Compound & Symmetry & System & measured & Theory & Remark & Result \\
\hline
Rb$_{6}$OTe$_{2}$ & P$\bar{3}$m1, No. 164 & - & - & r²SCAN & - & volume 37.3 Å³ per atom \\
Sn$_{2}$CSi & P$\bar{6}$m2, No. 187 & - & - & HSE & without LO-TO splitting & ω$_{max}$(Γ) 584 1/cm \\
Ga$_{2}$Ag$_{2}$La & I4/mmm, No. 139 & - & - & SOGGA & - & volume 20.1 Å³ per atom \\
Zn$_{2}$HgMgTe$_{2}$Se$_{2}$ & C2, No. 5 & - & - & r²SCAN & - & ⟨ε$_{∞}$⟩ 7.255; n$_{∞}$ (orientational average) 2.693 \\
In3GaP2Sb2 & Cm & - & - & MACE-MPA-0 (machine-learned potential) & - & Debye characteristic temperature from elastic data 225.0 K \\
Cu$_{2}$CdBaP$_{2}$ & P$\bar{3}$m1, No. 164 & in the BaMgCu$_{2}$P$_{2}$ lattice & - & r²SCAN & - & ⟨d$_{NN}$⟩ 2.570 Å; ⟨d⟩ from the Cd site to its 12 NNs 2.843 Å \\
Na3Ag3Sb2 & R-3m & +1% uniaxial strain along [0001] & - & MACE-MPA-0 (machine-learned potential) & - & strain energy E$_{s}$ 0.410 meV/atom; tension-positive uniaxial stress 0.495 GPa \\
InVO4 & Cmcm & +2.25% shear strain between [010] and [001] & unstrained InVO4 (Cmcm): highest zone-centre phonon 918 cm⁻¹ (Raman) & HSE & without LO-TO splitting & ω$_{max}$(Γ) 978 1/cm \\